PET-OMat-S (machine-learned potential) predicts that PbGeTi₂O₆ [I4mm] (biaxial ε_∥ = -2%, (001) plane) has a mean atomic volume of 14 Å³ per atom.

vdW-DF predicts that MoSnSe₄ [P3m1] (remark: without LO-TO splitting) has a top zone-centre optical mode of 254 cm-1.

CHGNet 0.3.0 (machine-learned potential) predicts that Ce2ZrO6 [P-3m1] has a mean atomic volume of 13 Å³ per atom.

PBEsol predicts that AlIn₃Sc₂N₆ [Pmm2] (external pressure of 2 GPa) has a lattice parameter a of 3.163 angstrom, a cell parameter along the b axis of 4.527 angstrom, a lattice constant c of 9.522 angstrom, a ρ of 6.643 g/cm³, a ⟨d_NN⟩ of 2.193 angstrom and a minimum distance from Sc to its nearest neighbors of 2.148 angstrom.

revPBE+D3(BJ) gives SnZnPAs [Pmm2] (+1% [010] uniaxial strain) a mean atomic volume of 23 Å³ per atom.

PBE gives Zn₃SSe₂ [I4̄m2] a stiffness matrix element C33 of 84.44 GPa, a stiffness matrix element C44 of 38.75 GPa, a ν_VRH of 0.295, a v_L (polycrystal) of 4.574 km s⁻¹, an isotropic aggregate V_S of 2.464 km s⁻¹ and an elastic Debye temperature θ_D of 289.8 K.

PBE+U gives V₂S₃O₁₀ [C2/c] a ΔH_f of -1.9 eV/atom.

PBEsol predicts that RuBiSc₂O₆ [R3] has a mean atomic volume of 12 Å³ per atom.

PBEsol+D3(BJ) gives SiGeO₄ [I4₁md] (+2% [001] uniaxial strain) a computed band gap of 2.8 eV.

GW (G0W0 from PBE) gives RbAsF6 [R-3] (-2.4% uniaxial strain along [0001]) a computed band gap of 10.1 eV.

optB88-vdW gives SnZrO₄ [C2] (fixed GeSnO₄ cell) a computed band gap of 2.1 eV.

PBE+D3(BJ) predicts that ZrVS4 [P-6m2] (+0.5% biaxial strain in the (0001) plane) has a lattice parameter a of 3.374 angstrom, a lattice constant c of 11.67 angstrom, a ρ of 3.902 g/cm³, a ⟨d_NN⟩ of 2.471 angstrom, a minimum distance from Zr to its nearest neighbors of 2.531 angstrom and a largest Zr–ligand distance in the first coordination shell of 2.531 angstrom.

Experimentally, unstrained HgTe (F-43m) has a band gap of 0.0 eV (300 K). HSE06 gives cinnabar HgTe (+1% biaxial strain parallel to (0001), zero out-of-plane strain) a computed band gap of 1.3 eV.

Measurements on unstrained AuScSi (P-6m2) find a volume of 17.42 Å³/atom (diffraction). PET-MAD-S 1.6 (machine-learned potential) predicts that AuScSi [P6̄m2] (biaxial ε_∥ = -1.5%, (0001) plane) has a mean atomic volume of 17 Å³ per atom.

In experiments on SiO2 (alpha quartz, P3121), the formation enthalpy is -910.94 kJ/mol. PBE predicts that SiO2 [I41/amd] (remark: doubtful: it includes the strain energy of another functional's geometry) has a ΔH_f of -2.6 eV/atom.

GFN1-xTB (tight binding) gives NiSi2 [Fm-3m] (-3% uniaxial strain along [001], other dimensions held) (remark: without LO-TO splitting) a top zone-centre optical mode of 247 cm-1.

PET-OMat-S (machine-learned potential) gives Al₈Ru₄Y [I4/mmm] a bulk modulus B of 135 GPa.

PBE predicts that NbScCS [R3m] (-1.6% [0001] uniaxial strain) has an electronic DOS in a window of about ±0.2 eV centered on the Fermi energy of 0.299 states/eV per atom and a mean Fermi speed of 3.260 10⁵ m/s.

SevenNet-l3i5 (machine-learned potential) predicts that PdPtSi [Pm] (biaxial ε_∥ = +0.75%, (001) plane) has a mean atomic volume of 15 Å³ per atom.

LDA predicts that ZrMo2N3 [P6322] (+2.4% biaxial strain in the (11-20) plane, other dimensions held) has a ⟨d_NN⟩ of 2.196 angstrom, a minimum distance from Mo to its nearest neighbors of 2.171 angstrom and a largest Mo–ligand distance in the first coordination shell of 2.284 angstrom.

PBE gives Ru₂ReYSi₂ [Cmmm] ([100] axis strained by +2%, remaining dimensions unchanged) a ⟨d_NN⟩ of 2.573 angstrom, a minimum distance from Re to its nearest neighbors of 2.483 angstrom and a largest Re–ligand distance in the first coordination shell of 2.732 angstrom.

PET-MAD-S 1.6 (machine-learned potential) predicts that Sn₂Cu₂Au₃Ag [Pm] (biaxial ε_∥ = -1.5%, (001) plane) has a mean atomic volume of 18 Å³ per atom.

Experimentally, GeO2 (P42/mnm) has a static permittivity of 14.5 (single crystal, in the basal plane, infrared reflectance). PBEsol gives α-quartz GeO₂ a static relative permittivity of 6.

As measured, HAlO2 (Pmn21) has a bulk modulus of 152 GPa (powder, static compression). r2SCAN+D4+SOC predicts that δ-HAlO₂ [Pmn2₁] has a bulk modulus B of 179 GPa.